monoclinic Co2SiP (P2_1/c)
functional: DFT (r2SCAN)
modulus of elasticity in shear: 140 GPa
elastic modulus (E): 344 GPa

rhombohedral MgIn2N2 (R-3m), (10-14) face
functional: DFT (r2SCAN)
specific surface energy: 0.90 J/m2

rhombohedral Ga16Al15Si2As31 (R3m), (11-23) face
functional: DFT (r2SCAN)
remark: may be polar
specific surface energy: 0.95 J/m2

rhombohedral RuRh2 (R-3m), (0001) face
functional: RPBE
nitrogen adsorption energy calculated with the RPBE functional: -0.11 eV
oxygen adsorption energy calculated with the RPBE functional: 0.58 eV
difference in energy of adsorption (N minus O) at the GGA-RPBE level: -0.69 eV

orthorhombic Ba2ZnO3 (Immm)
functional: hybrid DFT (HSE06)
computed energy band gap: 2.14 eV

WC-type ZrSe
functional: DFT (r2SCAN)
ρ_calc: 7.02 g/cm3
formation energy ΔE_cp relative to the most competing phases: -141 meV atom⁻¹
atomization energy per atom: 5.66 eV atom⁻¹
DOS at the Fermi level: 0.08 per eV per atom

monoclinic Pb3Y8Bi5Te24 (Cm)
functional: r2SCAN+rVV10
E_form: -0.93 eV atom⁻¹

triclinic SrCu2Mo2O8 (P-1), ISPIN = 1
functional: r2SCAN+U
E_form: -1.90 eV atom⁻¹

trigonal Ga38As33 (P31m), (10-10) face
functional: DFT (r2SCAN)
remark: on the second side of (10−10), next to As and Ga
r2SCAN dissociative adsorption energy of H2 (adjacent fragments): -0.63 eV

fischesserite Ag3AuSe2
functional: r2SCAN+rVV10
modulus of elasticity in shear: 15 GPa
elastic modulus (E): 41 GPa

K3Pd8Hg (P63/mmc), interstitial H
functional: DFT (r2SCAN)
binding energy (BE) of one additional H atom: 0.68 eV
change in cell volume induced by one extra hydrogen atom: 5.8 Å^3
net cell magnetic moment change ΔM for one added H atom: 0.00 Bohr magnetons

ScNi3 (Pmc21)
functional: DFT (r2SCAN)
remark: the magnetic order is undecided
magnetization M: 0.16 μB per atom

Ca10(CO3)(PO4)6 (P1)
functional: DFT (r2SCAN)
E_form: -3.07 eV atom⁻¹

triclinic Ni37Ir2O40 (P-1)
functional: r2SCAN+U
average volume per atom: 9.3 Å^3/atom

tetragonal LiBaMgGaSiN4 (I-4)
functional: an estimate of Ce³⁺'s light (r2SCAN+U ΔSCF and a learned potential's force constants)
estimated Ce³⁺ Stokes shift: 0.17 eV
estimated FWHM of each of the two Ce³⁺ emission bands at 300 K: 171 meV

orthorhombic Ag2FeSnSe4 (Pmn2_1)
functional: hybrid DFT (HSE06)
computed minimum vertical gap between the valence and conduction bands: 0.95 eV

hexagonal LiP3H2 (P6_122)
functional: HSEsol
computed minimum vertical gap between the valence and conduction bands: 2.67 eV
ρ_calc: 1.67 g/cm3
formation energy ΔE_cp relative to the most competing phases: 37 meV atom⁻¹

rhombohedral KScSe2 (R-3m)
functional: hybrid DFT (HSE06)
E_form: -1.82 eV atom⁻¹

monoclinic Mg2PN3 (Cc)
functional: DFT (r2SCAN)
average volume per atom: 10.9 Å^3/atom
measured: Mg2PN3 (Cmc21): volume = 10.87 Å³/atom (diffraction)

hexagonal NiMo4S8 (P6_3mc)
functional: DFT (r2SCAN)
E_form: -0.87 eV atom⁻¹

tetragonal NaCa3SiS3 (P-42m), neutral sulfur vacancy
functional: DFT (r2SCAN)
change in total supercell magnetisation on introducing a vacancy: 0.00 Bohr magnetons

hexagonal Ta5CN4 (P-6m2)
functional: DFT (r2SCAN)
incompressibility: 346 GPa

AgAu4 (I4/m), (231) surface
functional: DFT (r2SCAN)
work function: 4.85 eV

CaSnF6 (R-3)
functional: rev-vdW-DF2
E_form: -3.15 eV atom⁻¹

B2 CaPd, (221) face
functional: DFT (r2SCAN)
specific surface energy: 0.88 J/m2

monoclinic Li4RhTa7O22 (C2)
functional: r2SCANh
magnetization M: 0.00 μB per atom

BaYCuTe3 (Cmcm)
functional: r2SCAN+rVV10
modulus of elasticity in shear: 21 GPa
elastic modulus (E): 55 GPa

hexagonal MgWN2 (P6_3mc)
functional: DFT (r2SCAN)
average volume per atom: 10.7 Å^3/atom

monoclinic Na2InCr2S6 (C2/m), (001) face, slab: large
functional: DFT (r2SCAN)
r²SCAN adsorption energy of H: -0.48 eV
r2SCAN E_ad(OH): 0.50 eV
r2SCAN adsorption energy of H relative to that of OH: -0.98 eV

triclinic MgMo3S4 (P1)
functional: hybrid DFT (HSE06)
computed energy band gap: 1.92 eV

1T-TaSe2 (P-3m1)
functional: r2SCAN+rVV10
modulus of elasticity in shear: 31 GPa
elastic modulus (E): 74 GPa

Ti2MoTe2S4 (P63/mmc)
functional: r2SCAN+rVV10
modulus of elasticity in shear: 28 GPa
elastic modulus (E): 68 GPa